ordered Mo0.5W0.5SSe (space group P-6m2), -0.75% biaxial strain parallel to (0001) | GFN1-xTB (tight binding) | calculated direct band gap: 1.537 eV; vs expt.: Mo0.5W0.5SSe (alloy, P63/mmc): optical gap = 1.74 eV (nanostructure, UV-Vis absorbance)
BC8 C | HSE | calculated direct band gap: 3.549 eV; vs expt.: C (diamond, Fd-3m): smallest direct gap = 7.3 eV (298 K)
hafnium platinum silicide (HfPtSi) (space group F-43m), uniaxial ε_[001] = +3%, ε_⊥ = 0 | GW (G₀W₀@PBE) | calculated direct band gap: 2.048 eV
tin tungsten oxide (SnWO5) (space group Amm2) | r²SCAN | calculated direct band gap: 0.788 eV
Al2PSb (space group R3m), -1% biaxial strain in the (10-10) plane | WC | calculated direct band gap: 0.277 eV
ordered Sc0.8Al0.2N (space group C2/m) | GGA-PBE | calculated direct band gap: 1.308 eV
Al4PAs2Sb (space group Pm) | GW (G₀W₀@PBEsol) | calculated direct band gap: 1.631 eV
wurtzite SiC, from an initial WZ structure | WC | calculated direct band gap: 3.885 eV; vs expt.: SiC (3C, F-43m): smallest direct gap = 6.0 eV (298 K)